DFT results

In the lab, ZnF2 (P42/mnm) shows a volume of 11.55 Å³/atom (diffraction). According to GGA-PBEsol, trigonal ZnF2 [P3121] (remark: doubtful) has a volume per atom of 14.5 A^3/atom.